compound & symmetry & system & method & remark & calculated band gap [eV] & experimental value \\
\hline
rocksalt thallium iodide & - & - & HSE & - & 2.8 & TlI (Cmcm): band gap = 2.79 eV \\
BeGeV2O8 & P-4 & - & r²SCAN & - & 3.6 & - \\
Lu2Cs3Br9 & P-3m1 & - & HSE & - & 5.1 & - \\
AlNbTiB6 & P-6m2 & spin-unpolarized & r²SCAN & - & 0.0 & - \\
RbNdTa2O7 & P4/mmm & - & HSE & 4f levels left out & 3.8 & RbNdTa2O7 (phase not stated): band gap = 4.54 eV (powder) \\
Hg4O2BrF & P-1 & - & HSE & - & 2.4 & - \\
W3Ba2K2O12 & P1 & - & GGA-PBEsol & - & 4.6 & - \\
AgLa3SiSe7 & P6_3 & - & HSE & - & 2.4 & - \\
Au3BiS3 & R3c & start: r²SCAN & GW (G₀W₀@r2SCAN) & - & 1.8 & - \\
TcTaTi & I4mm & - & r²SCAN & - & 0.0 & - \\
Zn2Hg2CsSb3 & P6_3/mmc & - & r2SCAN+rVV10 & - & 0.0 & - \\
BiBe2Ni4Mn3 & P4/nmm & - & r2SCAN+rVV10 & - & 0.0 & - \\
potassium calcium fluoride (KCaF3) & R3c & - & PBE0 & - & 9.4 & KCaF3 (Pnma): band gap = 10.86 eV \\
InBa2O3Cl & P4/nmm & - & HSE & - & 3.4 & - \\
ZnAg2SiS4 & Pc & - & GGA-PBE & - & 1.6 & optical gap = 3.28 eV (at an unstated temperature, by diffuse reflectance spectroscopy) \\
Tm2O3 & P-3m1 & - & HSE & 4f levels left out & 6.1 & Tm2O3 (Ia-3): band gap = 5.4 eV \\
HfPbF6 & R-3m & - & HSE & - & 7.0 & - \\
Cd2LiCsS3 & Pmm2 & - & HSE & - & 2.2 & - \\
Cd3Cu2P10 & R3m & - & HSE & - & 1.5 & - \\
Au4Y5N & Pmmn & spin-unpolarized & r²SCAN & - & 0.0 & - \\
CuAgCs2F6 & P4_2/mnm & - & r²SCAN & - & 0.3 & - \\
Rh2CoFe2Mn & P-3m1 & - & r²SCAN & - & 0.0 & - \\
beta-VO(PO4) & Pnma & - & r2SCAN+U & - & 2.1 & - \\
ScHS2 & Cmc2_1 & - & HSE & - & 2.3 & - \\
rhenium tetrafluoride (ReF4) & P4_2/mnm & - & r2SCAN+rVV10 & - & 2.1 & - \\
Fe2P-type barium chloride & - & start: r²SCAN & GW (G₀W₀@r2SCAN) & - & 7.3 & - \\
Be2P3O6F7 & I2_12_12_1 & - & HSE & - & 8.3 & - \\
Na2Cd(SO4)2·2H2O & P21/c & - & evGW0 & - & 8.3 & - \\
VCsN2 & Fd-3m & - & HSE & - & 1.3 & - \\
alpha-quartz-type aluminum phosphate & - & - & HSE & - & 7.7 & AlPO4 (phase not stated): optical gap = 8.1 eV \\
SnFe2CaO6 & C2/c & - & r²SCAN & - & 2.5 & - \\
Ba4Lu2Ti2O11 & R32 & - & HSE & - & 5.7 & - \\